First-principles data

| compound | space group | system | method | remark | result | expt. |
|---|---|---|---|---|---|---|
| tetragonal URh5Al2 | #139 | - | r2SCAN meta-GGA | - | N(E) within ~0.2 eV of E<sub>F</sub> 0.731 states/eV per atom | - |
| Hg2Sn2SeTe3 | C2/m | on the lattice of Pb2Sn2SeTe3 | HSE06 hybrid DFT | - | calculated electronic band gap 0.00 eV | - |
| La3Hg3Bi4 | I-43d | - | MACE-MPA-0 (machine-learned potential) | without LO-TO splitting | highest phonon wavenumber at q = 0 (without LO–TO splitting) 116 cm-1 | - |
| Ba<sub>2</sub>HfSe<sub>4</sub> | I4/mmm | - | DFT (PBEsol) | doubtful | electron effective mass 0.19 m0 | - |
| HgScAu | Cmcm | - | DFT-LDA | doubtful: it includes the strain energy of another functional's geometry | heat of formation -0.68 eV atom⁻¹ | - |
| TiWSi<sub>4</sub> | P4/nmm | - | PBEsol+DMFT | - | largest long-lived d-shell local moment in the paramagnetic state 0.137 Bohr magnetons; max. d-shell μ<sub>inst</sub> 1.636 Bohr magnetons; quasi-particle mass in units of the bare band mass 1.092 | - |
| Ta<sub>5</sub>V<sub>3</sub>N<sub>6</sub> | C2/m | - | BEEF-vdW | - | N(E) within ~0.4 eV of E<sub>F</sub> 0.477 states/eV per atom | - |
| Au<sub>3</sub>TaS<sub>3</sub>Te | R3m | - | r2SCAN meta-GGA | - | heat of formation -0.39 eV atom⁻¹ | - |
| NbPd<sub>2</sub> | Immm | -1.2% biaxial strain in the (001) plane | DFT-LDA | - | N(E) within ~0.2 eV of E<sub>F</sub> 0.619 states/eV per atom; mean Fermi speed 5.520 10⁵ m/s | - |
| beta-mercury(II) sulfide | F-43m | - | RPA@r2SCAN | - | heat of formation -0.24 eV atom⁻¹ | formation enthalpy = -53.6 kJ/mol (metacinnabar, 298 K) |
| La4Au3Cu | Pmm2 | - | OFR2 | - | N(E) within ~0.2 eV of E<sub>F</sub> 0.783 states/eV per atom | - |
| C5H5BO4 | P21/c | - | r2SCAN+D3(BJ) | - | cell volume per atom 9.5 Å³ per atom | volume = 9.85 Å³/atom (100 K, diffraction) |